Calculations on C2MoSc (P63/mmc, #194) with HSE12+SOC yield a calculated band gap of 0.00 eV.
Calculations on HfPt2Ga (P63/mmc) (+1.5% biaxial strain in the (11-20) plane, other dimensions held) with PET-OMAD-S (machine-learned potential) yield an energy relative to the unstrained cell of 9.241 meV/atom and a mean in-plane stress, positive in tension of 5.673 GPa.
With r2SCAN, we obtain for AgAl2NiRu (I4mm, #107) (under biaxial strain of +0.75% in the (001) plane) a resistivity from phonons at 300 K (in the basal plane) of 9.895 μΩ cm, a resistivity from phonons at 300 K (along c) of 12.68 μΩ cm, an electron-phonon coupling constant λ of 0.213 and an electrons' mean free path at 300 K of 12.75 nm.
Calculations on C15 Cr2Nb (Fd-3m, #227) with HISS yield a volume of 13.4 Å³/atom. Experiment gives it a volume of 14.13 Å³/atom (diffraction).
Calculations on Al6NiRh4Ru (I4/mmm, #139) with PBEsol yield a lowest optical phonon at the zone centre (negative if imaginary) of 121.1 cm⁻¹.
Calculations on Br6K3Lu (C2/m, #12) (using the K3LaBr6 cell parameters) with r2SCAN+D3(BJ)-ATM yield a calculated smallest direct gap of 4.915 eV.
With HSE12s, we obtain for AlInMgSc (Pmmm, #47) a calculated band gap of 0.00 eV.
With PBEsol, we obtain for ordered Ba2Se0.5S2.5 (Cm, #8) a mean electron effective mass of 0.48 m_e.
Calculations on AlInMgSe4 (I-4, #82) (under biaxial strain of +1% in the (110) plane) with r2SCAN yield a calculated band gap of 2.33 eV.
With SG4, we obtain for ordered Sn0.5Ge0.125Si0.375 (Cm, #8) (remark: doubtful: the gap is so narrow that the bands may be inverted) a hole mass (harmonic mean over directions) of 0.055 m_e.
With HSE06, we obtain for AgCs3K2Sb2 (R-3m, #166) a calculated band gap of 1.61 eV.
Calculations on HfGe (Fm-3m) with AM05 yield a volume of 19.2 Å³/atom.
With r2SCAN+D3(BJ), we obtain for MoS4Zr (Pm, #6) (under biaxial strain of +1.5% in the (001) plane) a density of states within about 0.2 eV of the Fermi level of 0.597 states/eV per atom, an energy relative to the unstrained cell of 6.102 meV/atom and a mean in-plane stress, positive in tension of 3.158 GPa.
Calculations on Al2OsTi (F-43m, #216) with RPA@r2SCAN yield a formation energy of -0.50 eV/atom.
With r2SCAN, we obtain for Ba2GeSe4 (Ama2, #40) a static dielectric constant of 11.2.
With PBEsol, we obtain for Al2CNSc6 (Fm-3m, #225) (-2.4% axial strain in the [111] direction) a resistivity from phonons at 300 K (in the basal plane) of 21.75 μΩ cm, a resistivity from phonons at 300 K (along c) of 21.79 μΩ cm, an electron-phonon coupling constant λ of 0.107 and an electrons' mean free path at 300 K of 14.28 nm.